[DFT-PBEsol] Y4Se3 (R-3m): atomic volume = 24.9 Å3/atom
[DFT-r2SCAN] HfTiNiSi2 (I-4m2): calculated E_g = 0.00 eV
[optB88-vdW] ordered AlSe0.5S0.5, ultrathin sheet: electron affinity = 4.08 eV
[r²SCAN+rVV10] Li2BiSbS4 (Pmma): atomic volume = 20.5 Å3/atom
[DFT-PBE] MoCu2Al (F-43m), lattice parameters set to NiCu2Al values: average nearest-neighbor distance = 2.509 Å, ⟨d⟩ from the Mo site to its 8 NNs = 2.509 Å
[WC] cuprous aluminum tetrabromide (C2/m): calculated E_g = 1.19 eV; vs lab value: CuAlBr4 (P-42c): optical gap 4.39 eV (powder, diffuse reflectance onset)
[rev-vdW-DF2] ordered Hf0.25Zr0.75S2 (R-3m), at p = 7.5 GPa: DOS near E_F (about ±0.4 eV) = 0.239 states/eV per atom
[PET-OMat-S (machine-learned potential)] GaGeSbTe4 (I-4m2) (remark: without LO-TO splitting): highest phonon wavenumber at q = 0 (without LO–TO splitting) = 135 cm^-1